[r2SCAN+D4] monoclinic C2H2N6O4 in P2_1/c, #14, 3 GPa: average volume per atom = 9.6 Å³ per atom [measured: C2H2N6O4 (P21/c) at ambient pressure: volume = 11.47 Å³/atom (293 K, diffraction)]
[PBEsol] tetragonal intermetallic MgNiPtIn in P4/mmm, #123: average volume per atom = 15.3 Å³ per atom
[PBEsol] triclinic Cu2ZnGeS3Te in P1, #1, ordered, space group P1, 42% unlike pairs: average volume per atom = 20.1 Å³ per atom
[SCAN+rVV10] tetragonal strontium scandium oxide (Sr2Sc2O5) in P4/mmm, #123: harmonic mean of the directional hole effective masses = 1.162 m0
[TASK] trigonal In6AsP5 in P31m, #157: computed smallest valence-to-conduction band gap at the same k-point = 1.620 eV
[LDA] trigonal SiSe2 in P-3m1, #164, +1.5% (0001) biaxial strain: electron band mass = 0.27 m0
[PBEsol] tetragonal intermetallic CrAu6In in P4/mmm, #123, FM ordering: N(E) within ~0.4 eV of E_F = 0.431 states/eV per atom, spin polarization near E_F = 4.95 %, largest single-site spin moment (m_max) = 3.604 μB
[HISS] Sn2O in P42/mnm: computed band gap E_g = 0.00 eV
[r²SCAN] 1T-HfS2 in P-3m1, #164, uniaxially strained by +2% along [0001]: electron band mass = 0.60 m0
[r2SCAN+D4] triclinic C6Al2Cl10N2S4 in P-1, #2, uniaxially strained by -1% along [001] (remark: doubtful): harmonic mean of the directional hole effective masses = 2.781 m0
[PBEsol] trigonal Rb3Na3Cd6AsP5 in P31m, #157: average volume per atom = 25.5 Å³ per atom
[r²SCAN] TaNb5W4Co2 in I4mm (remark: doubtful: a missing or small moment may come from starting with too little spin, or none): N(E) within ~0.4 eV of E_F = 0.854 states/eV per atom
[HSE06] orthorhombic intermetallic IrCo2Cu2Al in Imm2, #44: magnetic moment per atom = 0.79 μB/atom
[TASK] triclinic Zn5CdB2P2O14 in P1, #1: computed band gap E_g = 4.96 eV
[SevenNet-l3i5 (machine-learned potential)] cubic strontium niobium iridium oxide (Sr2NbIrO6) in Fm-3m, #225: lowest zone-centre optic mode frequency (negative when imaginary) = -130.8 1/cm
[r2SCAN+D3(BJ)] trigonal VPt3Se4Te4 in P3m1, #156, AFM, alternating (0001) planes: unit cell dimension a = 3.832 Å, unit cell dimension c = 21.65 Å, D_calc = 8.820 g cm⁻³, average nearest-neighbour interatomic distance = 2.608 Å
[PET-OMat-S (machine-learned potential)] Rb2Sc2Bi2Te in I4/mmm: average volume per atom = 39.5 Å³ per atom
[MACE-MPA-0 (machine-learned potential)] orthorhombic zirconium selenide (Zr3Se) in Cmcm, #63, uniaxially strained by +3% along [010]: average volume per atom = 20.9 Å³ per atom
[LDA] tetragonal lanthanum ruthenium platinum silicide (LaRuPtSi2) in P4/nmm, #129 (remark: doubtful: it includes the strain energy of another functional's geometry): ΔE_f = -1.02 eV/atom
[PBEsol] Mg4SiGe3P2As6 in P1: electron band mass = 0.14 m0
[MACE-MPA-0 (machine-learned potential)] Ti6PdPt in Pm-3: lowest zone-centre optic mode frequency (negative when imaginary) = 100.4 1/cm
[PBEsol] CsCl-type ZnY: C44 = 47.38 GPa, Poisson's ratio (Voigt–Reuss–Hill average) = 0.276, isotropic aggregate V_P = 4.399 km/s, S-wave velocity of the polycrystalline material = 2.449 km/s, Debye temperature Θ_D from the average sound velocity = 290.7 K [measured: C44 = 47.3 GPa (single crystal, single-crystal measurement), Debye temperature = 306.8 K (single crystal, from elastic constants, single-crystal elastic constants)]
[PBEsol] monoclinic Lu2Si2Se7 in C2/m, #12: electron band mass = 0.28 m0
[HSE06] monoclinic potassium silver mercury sulfide (KAgHgS2) in C2/m, #12: unit cell dimension a = 15.83 Å, b lattice parameter = 4.183 Å, unit cell dimension c = 8.881 Å, D_calc = 4.876 g cm⁻³, average nearest-neighbour interatomic distance = 2.618 Å, β angle of the conventional unit cell = 107.5 deg